First-principles data

Calculations on SrBiO3 [C2/m] with r2SCAN meta-GGA yield a volume of 15.7 Å³ per atom. In experiments on SrBiO3 (P21/c), the volume is 15.38 Å³/atom (diffraction).

Calculations on orthorhombic InAlBSb3 [Imm2] with r2SCAN meta-GGA yield a volume of 27.2 Å³ per atom.

Calculations on Sc2Pt4SiGe [Amm2] with MS1 yield a volume of 16.0 Å³ per atom.

Calculations on monoclinic ordered Mg0.4Cd0.1Hg0.5S0.2Se0.8 [Pm] with r2SCAN meta-GGA yield a volume of 27.4 Å³ per atom.

With SCAN+rVV10, we obtain for cubic ordered Sr0.75Ca0.25O [Pm-3m] a volume of 16.3 Å³ per atom.

Calculations on orthorhombic Lu2Pt [Pnma] with r2SCAN meta-GGA yield a volume of 23.1 Å³ per atom.

Calculations on orthorhombic KBa2BiO5 [Immm] with r2SCAN meta-GGA yield a volume of 18.8 Å³ per atom.

Calculations on orthorhombic Zr3AlSe [Cmcm] with r2SCAN+SOC yield a volume of 21.5 Å³ per atom.

With r2SCAN meta-GGA, we obtain for FeCoSn4 [I422] (remark: doubtful) a volume of 19.1 Å³ per atom.

With MACE-MPA-0 (machine-learned potential), we obtain for orthorhombic Lu4S3O4 [Amm2] a volume of 16.0 Å³ per atom.

Calculations on ErRuAuSn [I-4m2] with HSE12s yield a volume of 19.1 Å³ per atom.

Calculations on monoclinic Zr2TiPd2Ni2As4 [Pm] with r2SCAN meta-GGA yield a volume of 16.6 Å³ per atom.

With MACE-MPA-0 (machine-learned potential), we obtain for monoclinic ordered Hg0.25Zn0.75Te [Cm] a volume of 31.5 Å³ per atom.

With DFT (PBEsol), we obtain for hexagonal Ti4AlSiC2 [P-6m2] a volume of 13.1 Å³ per atom.

With rVV10, we obtain for rhombohedral AlSiTe [R-3m] a volume of 27.9 Å³ per atom.

With r2SCAN+rVV10, we obtain for monoclinic Tl2SnF2Br4 [C2/m] a volume of 27.1 Å³ per atom.

Calculations on orthorhombic TiAuAlGa [Pmmm] with r2SCAN meta-GGA yield a volume of 15.8 Å³ per atom.

Calculations on trigonal MgLaCuP2 [P3m1] with PET-MAD-S 1.6 (machine-learned potential) yield a volume of 20.7 Å³ per atom.

With PET-OMAD-S (machine-learned potential), we obtain for tetragonal Ca3SnSe4 [P4/mmm] a volume of 25.7 Å³ per atom.

With r2SCAN meta-GGA, we obtain for monoclinic ZnAl5 [P2/m] a volume of 15.7 Å³ per atom.

With HSE06 hybrid DFT, we obtain for tetragonal CsNaTe [P4/nmm] a volume of 40.7 Å³ per atom.

With HSE06 hybrid DFT, we obtain for monoclinic Pt2Ga3 [C2/m] a volume of 16.4 Å³ per atom. In experiments on Pt2Ga3 (P-3m1), the volume is 15.95 Å³/atom (diffraction).

Calculations on orthorhombic YCo2Ni2Sn6 [Fmm2] with r2SCAN meta-GGA yield a volume of 19.1 Å³ per atom.

Calculations on stannite Cu2CdSiTe4 [I-42m] with PET-MAD-S 1.6 (machine-learned potential) yield a volume of 28.0 Å³ per atom.

Calculations on trigonal NaLiTiF6 [P312] with DFT-LDA yield a volume of 10.8 Å³ per atom.

With MACE-MPA-0 (machine-learned potential), we obtain for tetragonal V2Co [I4/mcm] a volume of 12.5 Å³ per atom.

With DFT (PBEsol), we obtain for cubic ZrRuCoGa [F-43m] a volume of 14.2 Å³ per atom.

With r2SCAN+D3(BJ), we obtain for cubic Ba3RaF8 [Pm-3m] a volume of 20.1 Å³ per atom.

With HSE06 hybrid DFT, we obtain for zircon-type LuVO4 [I41/amd] a volume of 12.8 Å³ per atom. In the lab, LuVO4 (I41/amd) shows a volume of 12.80 Å³/atom (298 K, diffraction).

Calculations on monoclinic V6Mo [C2/m] with DFT (PBEsol) yield a volume of 13.3 Å³ per atom.

With DFT (PBEsol), we obtain for tetragonal CeRu4Sn6 [I-42m] a volume of 20.7 Å³ per atom.

Calculations on monoclinic ordered PbS0.2Se0.6Te0.2 [Cm] with DFT (PBEsol) yield a volume of 28.8 Å³ per atom.